Calculated properties

Task: estimate the PET-OMat-S (machine-learned potential) result for trigonal InBNAs (P3m1, trigonal).
Answer: lowest optical phonon at the zone centre (negative if imaginary) 77.92 cm⁻¹

Task: estimate the DFT-PBE result for hexagonal SnAl3 (P6_3/mmc, hexagonal) (in the unit cell of Ti3Sn).
Answer: density of states within about 0.2 eV of the Fermi level 0.441 states/eV per atom

Q: What does DFT-PBEsol give for CuAlCl4 (P-42c)?
A: The lowest optical phonon at the zone centre (negative if imaginary) is 52.69 cm⁻¹, the mean electronic relative permittivity is 3.170, the long-wavelength refractive index (mean over directions) is 1.781 and the birefringence (extraordinary less ordinary index) is 0.046.

Task: estimate the PET-MAD-S 1.6 (machine-learned potential) result for wurtzite BeTe ((0001) in-plane biaxial strain of +0.75%).
Answer: volume 23.0 Å³/atom

As measured, HfB2 (P6/mmm) has a volume of 9.90 Å³/atom (diffraction).
Q: What does DFT-r2SCAN give for AlB2-type HfB2 (P6/mmm)?
A: The volume is 9.9 Å³/atom.

Q: What does DFT-PBEsol give for monoclinic ordered Ga0.2Al0.8Sb (Cm, monoclinic)?
A: The density is 4.473 g/cm³, the mean distance to the nearest neighbour is 2.662 Å, the lattice constant a is 14.44 Å, the lattice constant b is 4.360 Å, the lattice constant c is 10.66 Å and the β of the conventional cell is 119.6 °.

Q: What does DFT-PBEsol give for rhombohedral ordered CdSe0.5Te0.5 (R3m, rhombohedral) ((0001) in-plane biaxial strain of -2.4%) (remark: doubtful: the gap is so narrow that the bands may be crossed or inverted)?
A: The calculated smallest direct gap is 0.053 eV.

Q: What does PW91 give for monoclinic AgCuPd2 (C2/m, monoclinic)?
A: The density of states at the Fermi level is 0.515 states/eV per atom and the mean Fermi velocity is 5.715 10⁵ m/s.

Experiment gives CdF2 (Fm-3m) an electron mass of 0.4 m_e.
Task: estimate the DFT-PBE result for tetragonal CdF2 (P4_2/mnm, tetragonal).
Answer: mean electron effective mass 0.42 m_e

Task: estimate the DFT (LDA) result for BiInO2Se (I4mm).
Answer: calculated band gap 0.00 eV

Task: estimate the DFT (LDA) result for a two-dimensional (2D) nanosheet of ordered InTa0.5Nb0.5P2Br2 (remark: doubtful: it includes the strain energy of another functional's geometry).
Answer: formation energy -0.38 eV/atom

Measurements on FeCuSe2 (eskebornite, Pm-3m) find a density of 5.35 g/cm³ (directly measured).
Task: estimate the DFT-PBEsol result for rhombohedral FeCuSe2 (R-3m, rhombohedral) (initial symmetry R-3m).
Answer: lattice constant a 3.421 Å, lattice constant c 18.74 Å, density 7.275 g/cm³, mean distance to the nearest neighbour 2.504 Å and shortest distance from Cu to another atom 2.546 Å

Q: What does DFT-PBE give for ramsdellite MnO2 ((001) in-plane biaxial strain of -1.5%)?
A: The net magnetic moment is 0.00 μB/atom.

Task: estimate the DFT-r2SCAN result for TiNbInC (P63mc).
Answer: formation energy -0.71 eV/atom

Task: estimate the DFT-PBE result for TaNb2C3 (C2/c).
Answer: density of states within about 0.4 eV of the Fermi level 0.358 states/eV per atom and energy relative to the Immm order 0.619 meV/atom

Task: estimate the DFT-PBEsol result for tetragonal Sn2AgMg2 (I4_1/amd, tetragonal) ((100) in-plane biaxial strain of +2.25%).
Answer: lattice constant c 21.43 Å, density 5.550 g/cm³, mean distance to the nearest neighbour 2.818 Å, shortest distance from Ag to its first shell of neighbours 2.759 Å, longest distance from Ag to its first shell of neighbours 2.895 Å and strain normal to the (100) plane -2.280 %